First-principles data

AM05 predicts that alumotantite (TaAlO4) has a calculated bandgap of 3.23 eV. r2SCAN meta-GGA gives Ba4Mg2In2SiGe3 (Fmm2) a calculated bandgap of 0.00 eV. DFT (PBE) gives the (001) face of reidite (ZrSiO4) (5.3 Å film) a calculated bandgap of 4.10 eV. In the lab, bulk ZrSiO4 (I41/amd) shows a band gap of 7.1 eV (estimate from synchrotron-excited luminescence spectra). DFT (PBEsol) predicts that the (010) face of BiSbSeTe2 (Cm) (4.3 Å film) has a calculated bandgap of 1.19 eV. DFT (PBEsol) predicts that YNbO4 (P2/c) has a calculated bandgap of 3.42 eV. In the lab, YNbO4 (monoclinic fergusonite, C2/c) shows a band gap of 4.55 eV (powder, UV-vis diffuse reflectance). rev-vdW-DF2 predicts that V2PbO6 (C2/m) has a calculated bandgap of 2.06 eV. Experiment gives V2PbO6 (Pnma) a band gap of 2.6 eV. DFT (PBE) gives the (11-20) surface of LaErO3 (P3m1) (3.8 Å film) a calculated bandgap of 0.89 eV. DFT-LDA gives the (100) face of LiZr (P4/nmm) (4.5 Å film) a calculated bandgap of 0.00 eV. HSE06 hybrid DFT gives a two-dimensional crystal of Ga6Te2SeS3 a calculated bandgap of 2.54 eV. PBEsol+D3(BJ) predicts that ordered Mg0.8Zn0.2O (Immm) has a calculated bandgap of 3.38 eV. PBE0@PBE predicts that a two-dimensional crystal of ordered InSe0.5S0.5 (C2/m) (2 layers) has a calculated bandgap of 3.01 eV. HSE06@PBE gives a two-dimensional crystal of Hg2GeO4 (Fddd) (2 layers) a calculated bandgap of 3.70 eV. DFT (PBE) predicts that the (11-20) face of GeSi3C3Sn (P3m1) (5.1 Å film) has a calculated bandgap of 0.00 eV. DFT (PBE) predicts that the (110) face of LiCs2Cl3 (Cmcm) (8.4 Å film) has a calculated bandgap of 4.29 eV. DFT-LDA predicts that the (11-20) face of ordered Ga0.5Al0.5N (P3m1) (6.3 Å film) has a calculated bandgap of 2.15 eV. DFT (PBEsol) predicts that Al2NiCoO6 (R3) has a calculated bandgap of 0.00 eV.